Computed values

We ran OFR2 on TiPdGe (Pnma) (at 20 GPa) and found that its mean atomic volume is 13.9 Å^3/atom. Measurements on TiPdGe (P-62m) at ambient pressure find a volume of 15.52 Å³/atom (293 K, diffraction).
We ran PBEsol on Ag6Si2O7 (C2/m) and found that its E_form is -1.12 eV/atom.
We ran HSE06 on C5NbSi3Ta (P3m1, no. 156) (uniaxial [1-100] strain of +2%, laterally clamped) and found that its calculated energy band gap is 0.00 eV.
When LiOTl (C2/m, no. 12) is calculated with M06-SX, the calculated energy band gap is 1.07 eV.
We ran AM05 on layered perovskite Sr2RuO4 (I4/mmm) and found that its calculated energy band gap is 0.00 eV.
When GaS2 (P-1) is calculated with r²SCAN+D3(BJ), the arithmetic mean of the Voigt and Reuss shear moduli is 15.62 GPa, the isotropic Young's modulus in the Voigt–Reuss–Hill (VRH) scheme is 39.01 GPa and the ν (Hill average) is 0.249.
When AgCd2InSe4 (Cm) is calculated with r2SCAN, the ρ is 5.558 g cm⁻³, the average distance from each atom to its closest neighbor is 2.607 Å, the cell length a is 15.84 Å, the lattice parameter b is 4.315 Å, the c-axis length is 7.492 Å and the ∠(a, c) of the conventional cell is 117.0 deg.
We ran PBEsol on CoCuSrZn (R3m, no. 160) and found that its mean atomic volume is 19.3 Å^3/atom.